[PET-OMAD-S (machine-learned potential)] Al2O6PbSr in P4/mmm, pressurized to 4 GPa: mean atomic volume = 10.4 Å^3/atom
[r2SCAN] Mo2RuCuAl8 in Pmm2: mean atomic volume = 17.7 Å^3/atom
[MACE-MPA-0 (machine-learned potential)] AgCo in P2/m: mean atomic volume = 14.6 Å^3/atom
[PBE] Cr3Hf2Si in P63/mmc: mean atomic volume = 14.8 Å^3/atom
[MACE-MPA-0 (machine-learned potential)] LiNiOS in R3m, pressurized to 8 GPa: mean atomic volume = 10.8 Å^3/atom
[SevenNet-l3i5 (machine-learned potential)] InGa2P3 in P3m1, at 8 GPa: mean atomic volume = 20.4 Å^3/atom
[LDA] LaNaO6Sn2 in Fm-3m, pressurized to 7.5 GPa: mean atomic volume = 12.3 Å^3/atom
[PBE+D3(BJ)] AgInO in Cmme, pressurized to 6 GPa: mean atomic volume = 16.6 Å^3/atom
[PET-MAD-S 1.6 (machine-learned potential)] AlAs5Ga4 in I-4: mean atomic volume = 22.8 Å^3/atom
[PBE] Al3B2Co4 in P4/mmm: mean atomic volume = 10.2 Å^3/atom
[r2SCAN] Pb3Zr2O7 in I4/mmm: mean atomic volume = 15.1 Å^3/atom
[PBEsol] AgCd2Sn2 in I41/amd: mean atomic volume = 24.0 Å^3/atom
[PET-OMAD-S (machine-learned potential)] Al2N5Sc3 in I4/mmm: mean atomic volume = 10.1 Å^3/atom
[r2SCAN] Au2BaO4 in I41/a: mean atomic volume = 15.4 Å^3/atom; vs measured: volume 15.14 Å³/atom (diffraction)
[PBE] Mn2SeTe in P3m1 (remark: not the ground state): mean atomic volume = 29.1 Å^3/atom
[Tersoff (force field)] Ge3Si5 in P3m1, (0001) biaxial strain, ε = -0.5%: mean atomic volume = 20.8 Å^3/atom
[CHGNet 0.3.0 (machine-learned potential)] rutile TiO2 in P42/mnm: mean atomic volume = 10.7 Å^3/atom; vs measured: volume 10.41 Å³/atom (diffraction)
[PBE] Hf2MoN4Ti in R3m, (11-20) biaxial strain, ε = +2.25%: mean atomic volume = 11.1 Å^3/atom
[LDA] ZrAg5Sn2 in Pmm2, +1% biaxial strain in the (100) plane: mean atomic volume = 18.6 Å^3/atom
[LDA] HfPtSe4 in C2/m, (100) biaxial strain, ε = -1.6%: mean atomic volume = 21.9 Å^3/atom
[PET-OMAD-S (machine-learned potential)] alpha-Sn in Fd-3m, -0.8% uniaxial deformation along [001]: mean atomic volume = 34.7 Å^3/atom; vs measured: unstrained Sn (Fd-3m): volume 34.19 Å³/atom (diffraction)
[PBE+D3(BJ)] MoReS2Se2 in P3m1: mean atomic volume = 18.2 Å^3/atom
[r2SCAN] cotunnite (Cl2Pb) in Pnma, (010) biaxial strain, ε = +2.25%: mean atomic volume = 27.3 Å^3/atom; vs measured: unstrained Cl2Pb (Pnma): volume 25.91 Å³/atom (diffraction)
[LDA] In2Pt in Fm-3m, pressurized to 4 GPa: mean atomic volume = 20.2 Å^3/atom; vs measured: In2Pt (Fm-3m) at ambient pressure: volume 21.37 Å³/atom (diffraction)